DFT results

| crystal | symmetry | functional | remark | result | expt. |
|---|---|---|---|---|---|
| FeCo2Pt | I-4m2 | r²SCAN | - | V/N 12 Å3/atom | - |
| LaAuSn | P6_3mc | r²SCAN | - | B0 74 GPa | - |
| AuSe2 | P2_1/m | HSE06 | - | calculated energy band gap 0.0 eV | - |
| ZrTi2N4 | Cmcm | r²SCAN | - | rigidity modulus 167 GPa; Young's modulus E 413 GPa; Poisson ratio 0.23; volumetric mass density 5.56 g/cm3; bulk modulus B 258 GPa; universal anisotropy 0.29 | - |
| RbMgScBr6 | P-31c | r2SCAN+rVV10 | - | number of electrons in occupied 4p states per Rb atom 6.0; occupied Rb 4p band centre relative to the VBM -8.91 eV; number of electrons in occupied 3d states per Sc atom 1.5; number of electrons in occupied 4p states per Br atom 5.6; occupied Br 4p band centre relative to the VBM -1.19 eV | - |
| low-temperature monoclinic BaBiO3 | P21/c | r²SCAN | - | V/N 17 Å3/atom | volume = 16.36 Å³/atom (diffraction) |
| As2S3O12 | P2_1/c | r2SCAN+rVV10 | - | single-crystal elastic constant C11 95.4 GPa; single-crystal elastic constant C12 17.6 GPa; single-crystal elastic constant C13 19.2 GPa; single-crystal elastic constant C22 34.6 GPa; single-crystal elastic constant C23 13.1 GPa; single-crystal elastic constant C33 27.5 GPa | - |
| Cs2ZrI5Br | I4mm | r2SCAN+rVV10 | - | conduction-band effective mass 1.30 m0 | - |
| MgMnBr4 | P2/m | r2SCAN+U+rVV10 | - | effective electron mass in the b direction 0.68 m0 | - |
| CoNiPt | I4mm | r²SCAN | - | magnitude of the Ni quadrupole coupling constant 11.7 MHz; highest ν_NQR(Ni) 5.83 MHz | - |
| RaYb2CoO5 | Immm | r2SCAN+U | One compound that might be among its lowest competing phases, RaYbCo4O7 (structure by analogy, space group P31c, with 26 atoms in its primitive cell), went uncalculated, so the energy above the hull may be too low | ΔE_hull 17 meV/atom | - |
| Mg5BiSb2 | Immm | r2SCAN+rVV10 | - | number of electrons in occupied 5p states per Sb atom 4.8; normalized first moment of the occupied Sb 5p projected density of states about EF -2.64 eV | - |